r²SCAN0 run on B2 O6 Pt1 Sr1 (R-3, rhombohedral), under biaxial strain of +3% in the (11-20) plane finished: theoretical VBM–CBM gap = 4.93 eV
r2SCAN run on orthorhombic OsB2, +2% biaxial strain parallel to (001), zero out-of-plane strain finished: theoretical VBM–CBM gap = 0.00 eV [experiment: unstrained OsB2 (Pmmn): band gap = 0 eV (a metal, no gap)]
rMS-RPBEl run on Mo2 S1 Se2 Te1 (P3m1, trigonal) finished: theoretical VBM–CBM gap = 0.00 eV
r²SCANh run on Li2 O1 (Fm-3m, cubic) finished: theoretical VBM–CBM gap = 6.59 eV [experiment: optical gap = 6.6 eV (optical absorption)]